First-principles data

At the HSE06 hybrid DFT level, ZnZrN2 (space group I41/amd, no. 141) shows a computed min. direct gap of 2.54 eV and a computed Eg (with SOC) of 1.78 eV.
According to r2SCANh, Mg2TaN3 (space group Fddd, no. 70) has a computed min. direct gap of 2.18 eV, a computed Eg (with SOC) of 2.15 eV, a density of 7.28 g/cm³ and a formation energy with respect to competing phases of -216 meV per atom.
At the HSE06 hybrid DFT level, LiLa3HfTiO9 (space group P1, no. 1) shows a computed min. direct gap of 5.25 eV and a computed Eg (with SOC) of 5.21 eV.
According to r2SCANh, magnesium thioaluminate (space group I-4, no. 82) has a computed min. direct gap of 4.55 eV, a density of 2.22 g/cm³ and a formation energy with respect to competing phases of 6 meV per atom. As measured, MgAl2S4 (Pnma) has an optical gap of 4.33 eV (at 13 K, by optical absorption, on a single crystal).
At the HSE06 hybrid DFT level, sodium gallium hydride (space group Cmcm, no. 63) shows a computed min. direct gap of 6.21 eV.
According to HSE06 hybrid DFT, KTl2Fe3O6 (space group P21, no. 4) has a computed min. direct gap of 3.40 eV.
At the HSE06 hybrid DFT level, Be2IrO4 (space group I-42d, no. 122) shows a computed min. direct gap of 2.35 eV.
At the r2SCAN meta-GGA level, VCoSi (space group Pnma, no. 62) shows a computed min. direct gap of 0.18 eV.
At the r2SCAN meta-GGA level, RbKBa3Fe4WO13 (space group P63mc) shows a computed min. direct gap of 2.06 eV.
At the r2SCAN+U level, iron orthotitanate (space group P2/c, no. 13) shows a computed min. direct gap of 1.80 eV. Measurements on Fe2TiO4 (Fd-3m) find a band gap of 2.2 eV.
At the HSE06 hybrid DFT level, barium tetrafluoroborate (space group Fddd, no. 70) shows a computed min. direct gap of 10.29 eV.
According to r2SCAN+U, NiWSiO6 (space group P312) has a computed min. direct gap of 2.41 eV.
At the r2SCAN+U level, Ni3ZrO5 (space group Pca21, no. 29) shows a computed min. direct gap of 3.53 eV.
According to r2SCAN+U, ZnCoO2 (space group Pna21, no. 33) has a computed min. direct gap of 1.27 eV.
At the r2SCANh level, Y2O2(O2) (space group C2/m, no. 12) shows a computed min. direct gap of 5.60 eV, a computed Eg (with SOC) of 5.40 eV, a density of 5.23 g/cm³ and a formation energy with respect to competing phases of 7 meV per atom.
According to r2SCAN+U, CoO (space group Pm-3n) has a computed min. direct gap of 1.73 eV.
At the r2SCAN meta-GGA level, KZn2Po2 (space group P21/c) shows a computed min. direct gap of 1.02 eV.
According to r2SCANh, BaB5O7N (space group P21) has a computed min. direct gap of 8.38 eV, a density of 4.52 g/cm³ and a formation energy with respect to competing phases of 31 meV per atom.
According to HSE06 hybrid DFT, Ag2InAlTe4 (space group I-4, no. 82) has a computed min. direct gap of 1.52 eV.
According to HSE06 hybrid DFT, FeAl3N4 (space group P3m1) has a computed min. direct gap of 2.91 eV.
According to HSE06 hybrid DFT, magnesium antimonate (space group P42/mnm, no. 136) has a computed min. direct gap of 3.20 eV. As measured, MgSb2O6 (P42/mnm) has an optical gap of 4.3 eV (powder, optical).
According to HSE06 hybrid DFT, MgV2O3 (space group C2/m) has a computed min. direct gap of 3.17 eV, a density of 4.96 g/cm³ and a formation energy with respect to competing phases of 9 meV per atom.
According to HSE06 hybrid DFT, Mg3Al3N5 (space group P21/c, no. 14) has a computed min. direct gap of 3.40 eV, a density of 3.03 g/cm³ and a formation energy with respect to competing phases of 20 meV per atom. In the lab, Mg3Al3N5 (hexagonal) shows a density of 3.05 g/cm³.
At the HSE06 hybrid DFT level, orthorhombic yttrium cobaltite shows a computed min. direct gap of 3.22 eV, a density of 6.42 g/cm³ and a formation energy with respect to competing phases of 32 meV per atom.